Computed values

| formula | symmetry | system | experimental value | theory | result |
|---|---|---|---|---|---|
| GdRu2Si | Cmcm | - | - | DFT (r2SCAN) | average surface energy of the equilibrium crystal shape 1.71 J m-2; proportion of the equilibrium particle surface occupied by the dominant facet type 30 %; flatness of the Wulff construction 1.04; degree of elongation of the equilibrium particle shape 1.05; sphericity of the Wulff shape 0.95; formation energy at a particle size of 5 nm -0.284 eV/atom |
| Hf$_{10}$In$_3$Sb$_3$ | #189 | - | - | r²SCAN+rVV10 | degree of elongation of the equilibrium particle shape 1; flatness of the Wulff construction 1.03; proportion of the equilibrium particle surface occupied by the dominant facet type 27 %; average surface energy of the equilibrium crystal shape 1.80 J m-2; formation energy at a particle size of 5 nm -0.128 eV/atom; sphericity of the Wulff shape 0.97 |
| Fe$_3$Co$_4$Ga | #123 | - | - | DFT (r2SCAN) | mean atomic volume 11.5 Å³ per atom |
| HoTiGe | P4/nmm | - | volume = 20.30 Å³/atom (diffraction) | DFT (r2SCAN) | mean atomic volume 20.7 Å³ per atom |
| Gd2ZrO5 | Pnma | - | - | an estimate of Ce³⁺'s light (PBEsol ΔSCF and a learned potential's force constants) | estimated Ce³⁺ Stokes shift 0.47 eV; est. emission FWHM per band (Ce³⁺ doublet, 300 K) 292 meV |
| c-Zr3N4 | I-43d | interstitial Be | - | DFT (r2SCAN) | partial atomic volume of a single added Be atom 16.3 Å3; M$_{tot}$(host cell + one Be atom) − M$_{tot}$(host cell) 0.00 Bohr magnetons |
| Y$_5$Sb$_3$ | #193 | - | - | DFT (r2SCAN) | mean energy for a set of vacant lattice sites 1.06 eV |
| Ag7PbCd4Ge4S16 | P1 | - | - | r²SCANh | density ρ 4.88 g/cm3; E$_{hull}$ (compound itself excluded from the hull) 57 meV atom⁻¹ |
| BaMo6O10 | Pnma | - | volume = 11.85 Å³/atom (diffraction) | r²SCAN+U | mean atomic volume 12.7 Å³ per atom |
| Rb$_2$SnSb$_2$Se$_6$ | #147 | - | - | QSGW with the vertex | vertex-corrected QSGW band gap 1.53 eV; smallest direct gap in vertex-corrected quasiparticle self-consistent GW 1.90 eV |
| ZrNb$_5$C$_6$ | #12 | - | - | DFT (r2SCAN) | mean atomic volume 11.5 Å³ per atom |
| BaBiO3 | Pm-3m | - | - | DFT (r2SCAN) | magnetic moment per atom 0.00 μB per atom |